Computed values

LDA gives WNb2Si2 (P4/mbm) an average volume per atom of 14.8 Å³/atom.
r2SCAN gives MgCd2ZnS2O2 (Pm, monoclinic) an average volume per atom of 18.0 Å³/atom.
r2SCAN gives FeMn4Ge3 (P4/mmm, tetragonal) (remark: doubtful) an average volume per atom of 14.3 Å³/atom.
HSE12s gives CaCu2Si (R-3m, rhombohedral) an average volume per atom of 18.4 Å³/atom.
rVV10 gives Sn2PtSSe5 (P3m1, trigonal) (at 4 GPa) an average volume per atom of 22.6 Å³/atom.
PBEsol predicts that Zn4SnSb (P4/mmm) has an average volume per atom of 21.1 Å³/atom.
PBEsol predicts that Fe2BiSbO8 (Immm, orthorhombic) (ε_[100] = +0.8%, uniaxial) has an average volume per atom of 11.2 Å³/atom.
SCAN gives rock-salt CdSe an average volume per atom of 22.8 Å³/atom. Measurements on CdSe (P63mc) find a volume of 28.05 Å³/atom (diffraction).
PBEsol gives Cd2Zn3S3Te2 (R3m, rhombohedral) an average volume per atom of 24.7 Å³/atom.
r2SCAN predicts that In2SiS (I-42d) has an average volume per atom of 27.2 Å³/atom.
PBEsol predicts that RuAl2 (Fddd) has an average volume per atom of 13.7 Å³/atom.
r2SCAN gives KInI2 (R3m, rhombohedral) an average volume per atom of 44.2 Å³/atom.
HSE06 gives TlAl3P4 (P3m1) an average volume per atom of 22.0 Å³/atom.
PET-MAD-S 1.6 (machine-learned potential) predicts that FrCdCl3 (P63/mmc, hexagonal) has an average volume per atom of 30.4 Å³/atom.
r2SCAN gives LaTlSe2 (R-3m, rhombohedral) an average volume per atom of 32.4 Å³/atom.
r²SCAN+SOC predicts that PdCu4 (I4/m, tetragonal) has an average volume per atom of 12.2 Å³/atom. In the lab, PdCu4 (P42/m) shows a volume of 12.44 Å³/atom (diffraction).